First-principles data

| formula | space group | case | functional | result | experiment |
|---|---|---|---|---|---|
| Hf3Nb3Si2 | R-3 | - | r2SCAN meta-GGA | lattice constant a 7.413 Å; lattice constant c 18.07 Å; density 10.08 g/cm³; mean distance to the nearest neighbour 2.628 Å; mean distance from Si to its 12 nearest neighbours 2.927 Å | - |
| Ti2Sn | P63/mmc | - | r2SCAN meta-GGA | lattice constant a 4.731 Å; lattice constant c 5.617 Å | a = 4.65 Å (hP6) |
| tetragonal USbBi | #129 | silver dopant on a bismuth site, 1 in 8 | DFT (PBEsol) | lattice constant a 4.325 Å; lattice constant c 8.593 Å; mean distance from the doped site to its 12 nearest neighbours 3.345 Å; change in volume per atom -1.764 % | - |
| triclinic GaPSe<sub>4</sub> | #2 | sulfur dopant on a selenium site (site 2 of 4), 1 in 24 | rVV10 | lattice constant a 6.158 Å; lattice constant b 6.297 Å; lattice constant c 10.41 Å; mean distance from the doped site to its 2 nearest neighbours 2.218 Å; change in volume per atom -0.091 % | - |
| tetragonal Ba-Ag-Zn compound Ba<sub>4</sub>AgZn | #123 | magnesium dopant on a zinc site, 1 in 4 | r2SCAN meta-GGA | lattice constant a 4.180 Å; lattice constant c 15.26 Å; mean distance from the doped site to its 8 nearest neighbours 3.614 Å; change in volume per atom 1.770 % | - |
| Ag4ZnIn2 | C2/m | - | r2SCAN meta-GGA | lattice constant a 12.16 Å; lattice constant b 3.001 Å; lattice constant c 7.413 Å; density 8.948 g/cm³; mean distance to the nearest neighbour 2.772 Å; β of the conventional cell 94.41 ° | - |
| InAl5As3Sb3 | P3m1 | Pb substituting for In, 1 in 4 | r2SCAN meta-GGA | lattice constant a 4.258 Å; lattice constant c 20.89 Å; mean distance from the doped site to its 4 nearest neighbours 2.774 Å; change in volume per atom 0.989 % | - |
| monoclinic yttrium copper telluride Y<sub>2</sub>CuTe | #11 | cadmium dopant on a copper site, 1 in 8 | r2SCAN meta-GGA | lattice constant a 4.121 Å; lattice constant b 4.372 Å; lattice constant c 11.72 Å; mean distance from the doped site to its 9 nearest neighbours 3.077 Å; change in volume per atom 1.647 % | - |
| Y2Sc4O9 | Cm | - | r2SCAN meta-GGA | lattice constant a 13.52 Å; lattice constant b 3.284 Å; lattice constant c 8.186 Å; β of the conventional cell 99.52 ° | - |
| hexagonal Yb-Pd-Pb compound YbPdPb | #189 | gold dopant on a palladium site (next to 3 Pb and 6 Yb), 5.56% Au | r2SCAN meta-GGA | lattice constant a 7.880 Å; lattice constant c 3.813 Å; mean distance from the doped site to its 9 nearest neighbours 3.061 Å; change in volume per atom 0.449 % | - |
| Y5Sb3 | P63/mcm | As substituting for Sb, 1 in 12 | r2SCAN meta-GGA | lattice constant a 8.945 Å; lattice constant c 6.320 Å; mean distance from the doped site to its 11 nearest neighbours 3.269 Å; change in volume per atom -1.098 % | - |
| HfSSe | - | sheet | r2SCAN meta-GGA | lattice constant a 3.704 Å; lattice constant b 6.406 Å; mean distance to the nearest neighbour 2.578 Å; height between the outermost atoms 3.163 Å; mean distance from Se to its 3 nearest neighbours 2.675 Å | - |
| orthorhombic Pt-Al compound Pt<sub>2</sub>Al | #62 | - | r2SCAN meta-GGA | lattice constant a 5.413 Å; lattice constant b 4.074 Å; lattice constant c 7.940 Å; density 15.83 g/cm³; mean distance to the nearest neighbour 2.549 Å; shortest distance between two atoms 2.543 Å | - |
| Zn2GeSiN4 | I-4 | In substituting for Ge, 1 in 4 | r2SCAN meta-GGA | lattice constant a 4.511 Å; lattice constant c 8.697 Å; mean distance from the doped site to its 4 nearest neighbours 2.097 Å; change in volume per atom 2.553 % | - |
| orthorhombic magnesium mercury sulfide Mg<sub>2</sub>HgS<sub>3</sub> | #43 | indium dopant on a mercury site, 1 in 4 | r2SCAN meta-GGA | lattice constant a 8.155 Å; lattice constant b 24.44 Å; lattice constant c 11.57 Å; mean distance from the doped site to its 4 nearest neighbours 2.591 Å; change in volume per atom 1.409 % | - |
| chalcopyrite-type CuPN<sub>2</sub> | - | - | r2SCAN meta-GGA | lattice constant a 4.460 Å; lattice constant c 7.671 Å | a = 4.503, c = 7.616 Å (powder X-ray diffraction) |
| tetragonal cadmium titanium oxide Cd<sub>2</sub>TiO<sub>4</sub> | #95 | - | r2SCAN meta-GGA | lattice constant a 6.483 Å; lattice constant c 8.756 Å; density 6.077 g/cm³; mean distance to the nearest neighbour 2.034 Å; mean distance from Ti to its 6 nearest neighbours 1.982 Å | - |
| orthorhombic gold tin antimonide AuSn<sub>4</sub>Sb<sub>3</sub> | #31 | - | DFT (PBEsol) | lattice constant a 9.171 Å; lattice constant b 7.953 Å; lattice constant c 7.554 Å | - |
| trigonal Zn<sub>3</sub>MgSe<sub>3</sub>Te | #156 | iodine dopant on a tellurium site, 1 in 4 | r2SCAN meta-GGA | lattice constant a 4.171 Å; lattice constant c 13.60 Å; mean distance from the doped site to its 4 nearest neighbours 2.862 Å; change in volume per atom 2.085 % | - |
| rhombohedral Ba-Mg-In compound Ba<sub>3</sub>Mg<sub>2</sub>In<sub>7</sub> | #166 | - | r2SCAN meta-GGA | lattice constant a 6.456 Å; lattice constant c 29.44 Å; density 5.927 g/cm³; mean distance to the nearest neighbour 3.186 Å; shortest distance between two atoms 2.995 Å | - |
| orthorhombic dimolybdenum carbide | - | oxygen dopant on a carbon site, 1 in 8 | r2SCAN meta-GGA | lattice constant a 4.736 Å; lattice constant b 6.071 Å; lattice constant c 5.203 Å; mean distance from the doped site to its 6 nearest neighbours 2.159 Å; change in volume per atom 0.133 % | - |
| tetragonal scandium iron arsenide ScFe<sub>4</sub>As<sub>2</sub> | #136 | - | DFT (PBEsol) | lattice constant a 6.950 Å; lattice constant c 3.708 Å; density 7.756 g/cm³; mean distance to the nearest neighbour 2.376 Å; shortest distance between two atoms 2.308 Å | - |
| monoclinic Sn<sub>3</sub>Ge<sub>7</sub>C<sub>2</sub> | #8 | silicon dopant on a tin site (site 1 of 3), 1 in 9 | r2SCAN meta-GGA | lattice constant a 14.33 Å; lattice constant b 3.869 Å; lattice constant c 9.474 Å; mean distance from the doped site to its 4 nearest neighbours 2.400 Å; change in volume per atom -1.754 % | - |
| ZnYPS | - | nanosheet | r2SCAN meta-GGA | lattice constant a 4.022 Å; height between the outermost atoms 9.501 Å | - |